Computed values

Compound & Space group & Method & Remark & Result & experiment \\
\hline
CoCuF$_{7}$K & Pc & r2SCAN+U & - & net moment 0.0 μB per atom & - \\
Co$_{2}$Li$_{2}$S$_{5}$Sn & C2 & r2SCAN meta-GGA & - & energy of formation -0.8 eV per atom & - \\
Hg3Mn2Te2Cl6 & P-3m1 & r2SCAN+rVV10 & - & calculated band gap 2.2 eV & - \\
Cl$_{6}$HfNi & R$\bar{3}$ & r2SCAN+U, at 300 K with vibrations & - & volume at 300 K with vibrations by r2SCAN+U 23.44 Å³ per atom & - \\
Cl$_{6}$CoCs$_{2}$Na & Fm$\bar{3}$m & DFT (PBE) & - & energy of formation -1.4 eV per atom & - \\
Cu$_{3}$Rh$_{2}$Sr & P6/mmm & r2SCAN meta-GGA & - & energy above competing phases -5 meV/atom; states at Fermi level 0.63 per eV per atom & - \\
AgCuGdI$_{5}$ & P2$_{1}$ & r2SCAN meta-GGA & - & net moment 0.9 μB per atom & - \\
FeMgMoO$_{4}$ & Imma & r2SCAN+U & - & density 4.98 g/cm³; energy above competing phases 19 meV/atom & - \\
HeCoF3 & I4/mcm & PBEsol+U & - & strongest infrared line 514 cm⁻¹; strength of the strongest infrared line 1070 km/mol per formula unit; strength per volume of all the infrared lines 40.54 km/mol per Å³; share of the strongest infrared line in the strength of all 47 %; highest vibration at Γ, without the longitudinal shift 614 cm⁻¹ & - \\
Ga$_{2}$O (digallium monoxide) & P$\bar{3}$m1 & r2SCANh & - & density 5.47 g/cm³ & Ga2O (phase not stated): density = 4.77 g/cm³ \\
Cl$_{6}$Cs$_{2}$Th & P$\bar{3}$m1 & r2SCAN0 & - & net moment 0.0 μB per atom & - \\
RhZnGa2 & P42/mnm & r2SCAN meta-GGA & - & volume 17 Å³ per atom & - \\
BCr$_{2}$O$_{6}$Sb & R3 & r2SCAN meta-GGA & - & largest atomic moment 2.31 μB; magnetisation 0.00 T; lead of parallel spins over the best other order -164 meV per magnetic atom & - \\
Fe$_{2}$Te$_{2}$Tl & Cmmm & r2SCAN meta-GGA & - & largest atomic moment 3.04 μB; magnetisation 0.00 T & - \\
O3-lithium cobalt dioxide & - & r2SCAN+rVV10 & - & energy of formation -1.8 eV per atom & formation enthalpy = -678.1 kJ/mol (powder, 298 K, high-temperature oxide melt drop solution calorimetry) \\
AlLiS$_{4}$Si & I$\bar{4}$ & HSEsol & - & calculated band gap 4.3 eV & - \\
hexagonal DyPt2Sb & P63/mmc & DFT (PBE) & 4f levels left out & calculated band gap 0.0 eV & - \\
LiMnF3 & Pm-3m & r2SCAN+U & - & net moment 0.0 μB per atom & - \\
AgMnP$_{2}$Se$_{6}$ & C2 & r2SCAN+rVV10 & - & net moment 0.4 μB per atom & - \\
orthorhombic KTi2F7 & Fmmm & r2SCAN+U & - & largest atomic moment 0.75 μB; magnetisation 0.00 T; lead of parallel spins over the best other order -8.4 meV per magnetic atom & - \\
F$_{4}$Lu$_{2}$O$_{2}$Sr & P$\bar{3}$m1 & HSE06 hybrid DFT & - & calculated least direct gap 6.87 eV; density 7.39 g/cm³; energy above competing phases 57 meV/atom & - \\
Au$_{2}$Sn$_{2}$Sr & I4/mmm & r2SCAN meta-GGA & - & volume 26 Å³ per atom & - \\
Ag$_{2}$S$_{4}$ScV & C2/m & r2SCAN meta-GGA & - & volume 21 Å³ per atom & - \\
LuV2B6 & P6/mmm & r2SCAN meta-GGA & - & shear modulus 242.1 GPa; Young's modulus 549 GPa & - \\